We ran r2SCAN on 4H-zinc(II) sulfide in P6_3mc (+2.4% [11-20] uniaxial strain) and found that its volume per atom is 19.8 A^3/atom. As measured, unstrained ZnS (4-layer polytype, P63mc) has a volume of 19.81 Å³/atom (diffraction).
When magnesium metaphosphate in C2/m is calculated with r2SCAN (remark: without LO-TO splitting), the highest Γ-point phonon frequency is 1290 1/cm.
We ran HSE12 on copper germanium sulfide in Imm2 (remark: doubtful) and found that its calculated E_gap is 1.13 eV. As measured, Cu2GeS3 (Cc) has a band gap of 1.65 eV (powder, 295 K, quantum-efficiency edge).
When F6 Hg1 Pd1 Tl2 in C2/m is calculated with LDA, the calculated E_gap is 1.26 eV.
We ran PBEsol on Co1 Ru1 V6 in Pm-3 and found that its ρ(300 K) is 31.7 μΩ cm.
We ran PBEsol on YPdZnGe2 in I-4m2 and found that its bulk modulus K is 111 GPa.
We ran WC on VFe3 in Pm-3m (remark: doubtful) and found that its magnetization M is 0.89 μB per atom.
When Co3 Rh1 Zn4 in P4/mmm is calculated with PBEsol+SOC, the magnetization M is 0.28 μB per atom.
When ordered In0.5Al0.5P in P-4m2 ((100) in-plane biaxial strain of -3%) is calculated with PBEsol, the volume per atom is 21.9 A^3/atom.
We ran MACE-MPA-0 (machine-learned potential) on Rh9 Ti2 V1 in P-3m1 and found that its ΔEf is -0.54 eV/atom.
When Cd2 O4 Ti1 in C2/m is calculated with PBEsol, the ΔEf is -1.88 eV/atom.
We ran r2SCAN on Hg2 Se1 Te2 Zn1 in Imm2 (pressurized to 1.5 GPa) and found that its volume per atom is 30.0 A^3/atom.
We ran PBEsol on cubic scandium mononitride and found that its volume per atom is 11.1 A^3/atom. In the lab, it shows a volume of 11.46 Å³/atom (diffraction).
When SnPtS3Se in Pm is calculated with r2SCAN+D3(BJ), the calculated E_gap is 1.06 eV.
When Cd5 Ni4 Pd2 Zn1 in I4/mmm (pressurized to 1.5 GPa) is calculated with r2SCAN, the volume per atom is 14.7 A^3/atom.
We ran r2SCAN+rVV10 on SnS in Cmc21 (-3% biaxial strain in the (001) plane) and found that its longest S–neighbour distance in the first coordination sphere is 2.626 Å and its ε⊥ (normal to the (001) plane) is 3.989 %.
When Cd1 Mn2 Si1 in P4/mmm is calculated with r2SCAN (remark: doubtful), the volume per atom is 14.2 A^3/atom.
When Al1 Pd3 in Pm-3m is calculated with r2SCAN, the lowest zone-center optical phonon frequency (negative if imaginary) is 123.1 1/cm.
When Co2 Ge2 Lu1 in Fmmm is calculated with PBEsol, the density of electronic states g(E) within roughly 0.4 eV on either side of the Fermi level is 0.651 states/eV per atom and the maximum phonon frequency at Γ (simulation cell) is 332.9 1/cm.
When Si3P4 in P31c is calculated with PBEsol (remark: doubtful), the εs is 17.8.
When Rb2 Sb1 Te4 Y1 in P2/m (at the lattice parameters of K2YSbTe4) is calculated with r2SCAN, the εs is 26.3.
When Y2 Zn2 Zr3 in R3m is calculated with r2SCAN, the volume per atom is 22.9 A^3/atom.
When Mg3 Ni1 Rh2 in Cmmm is calculated with AM05, the ΔEf is -0.28 eV/atom.
We ran PBEsol on Nb2Os in P-3m1 and found that its lowest zone-center optical phonon frequency (negative if imaginary) is 138.2 1/cm.
When ordered Ga0.2Al0.8N in I4/m (+0.5% [001] uniaxial strain) is calculated with HSE06, the calculated E_gap is 4.79 eV.
We ran HSE06 on Al4 As1 N2 P1 in Pm and found that its volume per atom is 15.4 A^3/atom.
When Ti3Hf in P63/mmc is calculated with HISS, the calculated E_gap is 0.00 eV.
We ran PET-OMat-S (machine-learned potential) on Hf1 O8 Sn3 in Pmmm and found that its Tr(κL)/3 at 300 K is 23.76 W m⁻¹ K⁻¹ and its direction-averaged lattice contribution to the thermal conductivity at 300 K with every element isotopically pure is 24.47 W m⁻¹ K⁻¹.
When L10 CoPt in P4/mmm (-1.2% uniaxial strain along [110]) is calculated with BEEF-vdW, the volume per atom is 13.7 A^3/atom. In experiments on unstrained CoPt (P4/mmm), the volume is 13.34 Å³/atom (diffraction).
We ran PBEsol+DMFT on vanadium disilicide in Fddd and found that its highest long-lived on-site d-electron moment in the paramagnetic (PM) phase is 0.174 μ_B, its largest instantaneous d-shell moment m_inst is 1.832 μ_B and its effective mass enhancement is 1.194.
When Al6 Cd1 W3 Zn2 in Fmmm is calculated with r2SCAN, the mean nearest-neighbour (NN) distance of cadmium for a coordination number of 12 is 2.803 Å.
When Au1 Ga2 Sr1 Zn1 in I-4m2 is calculated with r2SCAN, the volume per atom is 20.8 A^3/atom.